## Ba2In2O5 [Ima2], +2% uniaxial strain along [100]
PET-OMat-S (machine-learned potential) results
average volume per atom: 18 Å^3/atom
experimental value: unstrained Ba2In2O5 (Ima2): volume 16.97 Å³/atom (diffraction)

## B1 RbCl
DFT-r2SCAN results
computed bandgap energy: 5.6 eV
experimental value: band gap 8.2 eV (NaCl type)

## GaAlP2 [P-4m2]
MACE-MPA-0 (machine-learned potential) results
average volume per atom: 21 Å^3/atom

## gamma-Nb4N3 [I4/mmm]
DFT-PBE results
N(E) within ~0.2 eV of EF: 0.406 states/eV per atom

## AlInGa4P4As2 [Cm], -1% biaxial strain in the (100) plane
DFT-r2SCAN results
remark: doubtful
electron band mass: 0.31 m0

## GeSi5 [I-4m2]
DFT-PBE results
average volume per atom: 21 Å^3/atom

## GaBP2 [P-4m2], -3% biaxial strain in the (001) plane, other dimensions held
PET-MAD-S 1.6 (machine-learned potential) results
strain energy per atom: 25.38 meV/atom
average in-plane stress (tensile positive): -9.295 GPa

## tetragonal SrTiO3 [I4/mcm], -1% biaxial strain in the (001) plane
DFT-PBE results
lattice parameter along the a axis: 5.509 Å
lattice constant c: 7.963 Å
density: 5.044 g cm⁻³
nearest-neighbor distance averaged over all atoms: 2.102 Å
shortest Sr–neighbor distance in the first coordination shell: 2.640 Å
largest Sr–ligand distance in the first coordination shell: 2.939 Å
experimental value: unstrained SrTiO3 (I4/mcm): a = 5.507, c = 7.796 Å (50 K); unstrained SrTiO3 (Pm-3m): density 5.13 g/cm³ (specific gravity)

## TlBiS2 [R-3m]
DFT-r2SCAN results
remark: without LO-TO splitting
ω_max(Γ): 242 1/cm

## Os [P63/mmc]
DFT-PBEsol results
N(E) within ~0.2 eV of EF: 0.571 states/eV per atom
average Fermi velocity: 7.996 10⁵ m/s

## orthorhombic HgO, [001]–[100] shear strain: +0.75%
PBEsol+D3(BJ) results
remark: doubtful
electron band mass: 1.31 m0

## Ni8GeSi3 [Pm]
DFT-PBE results
N(E) within ~0.4 eV of EF: 0.434 states/eV per atom

## MoCr2Pb6 [C222]
DFT-r2SCAN results
remark: not the ground state
N(E) within ~0.2 eV of EF: 0.736 states/eV per atom
spin polarization near EF: 23.93 %
largest atomic spin magnetic moment: 4.104 Bohr magnetons

## W2Mo [P-3m1]
DFT-PBE results
N(E) within ~0.2 eV of EF: 0.496 states/eV per atom
average Fermi velocity: 7.901 10⁵ m/s

## Sn2GeSi [Pmm2], [100] axis strained uniaxially by -0.75%
DFT-PBE results
remark: doubtful
N(E) within ~0.2 eV of EF: 0.074 states/eV per atom

## AgBiO2 [Pmc21], under biaxial strain of -1% in the (001) plane
PET-OMAD-S+D3(BJ) (machine-learned potential) results
remark: doubtful: it relaxed to a cell whose proportions differ from the given one's by over 8%
strain energy per atom: 1.129 meV/atom
average in-plane stress (tensile positive): -1.306 GPa